formula	symmetry	system	method	remark	result	experiment
cubic Laves phase LuAl2	Fd-3m	-	DFT-PBE	-	ΔHf -0.48 eV atom⁻¹	-
NdB4	#127	-	PBE+D3	-	lattice constant a 7.182 Å; unit-cell edge length c 4.088 Å	a = 7.22, c = 4.103 Å (295 K, powder XRD)
CeCoIn5	#123	-	RPBE	-	ΔHf -0.24 eV atom⁻¹	-
CsCl-type TlI	Pm-3m	-	r2SCAN+rVV10	-	cohesive energy 2.62 eV atom⁻¹	cohesive energy = 98.9 kcal/mol (CsCl type)
HT-LiCoO2	-	-	HSE06+D3	without LO-TO splitting	highest-frequency Γ mode without LO–TO splitting 646 1/cm	highest zone-centre phonon = 595 cm⁻¹ (rhombohedral layered, Raman spectroscopy)
δ-Er2S3	-	-	r2SCAN0	4f levels left out	theoretical E_gap 3.23 eV	band gap = 2.58 eV (monoclinic, single crystal)
Pb4(BO3)2(SO4)	#14	-	vdW-DF-cx	-	cell volume per atom 14.5 Å3/atom	volume = 14.55 Å³/atom (294 K, diffraction)
demicheleite-(Br) (BiSBr)	#62	at the r2SCAN+rVV10 geometry	QSGW with the vertex	-	theoretical E_gap 3.00 eV	optical gap = 1.96 eV (optical absorption)